Computed values

Formula; Symmetry; Case; experiment; Method; V/N [A^3/atom]
Ag3Cu3Sn2; Pmm2; -1.5% isotropic strain within the (100) plane; -; DFT (PBEsol); 15.9
GeSc2Se2Te2; Imm2; [001] axis strained uniaxially by -1.2%; -; PET-OMAD-S (machine-learned potential); 25.2
Pd3Ge; Pm-3m; -; -; SevenNet-l3i5 (machine-learned potential); 15.3
ordered HfW0.5Mo0.5Si4; Cmm2; -; -; DFT (PBEsol); 14.5
ordered ZnSe0.5Te0.5; P3m1; [0001] axis strained uniaxially by +1%; -; DFT (PBE); 26.7
SnHfSiO6; P2; -; -; DFT (PBEsol); 20.0
In; Pm-3m; -; In (I4/mmm): volume = 25.49 Å³/atom (diffraction); DFT (PBE); 28.9
rutile-type CoF2; -; -; volume = 11.69 Å³/atom (diffraction); PBEsol+U; 11.6
Mn5FeSn2; Amm2; -2.4% biaxial strain in the (010) plane; -; DFT (PBE); 13.4
SnGeO2; P4mm; -; -; r2SCAN+rVV10; 15.3
8H-SiC; P63mc; -0.8% uniaxial strain along [1-100]; unstrained SiC (8-layer polytype, P63mc): volume = 10.34 Å³/atom (diffraction); Tersoff (force field); 10.0
Al2PAs; P-4m2; -; -; DFT (PBEsol); 21.7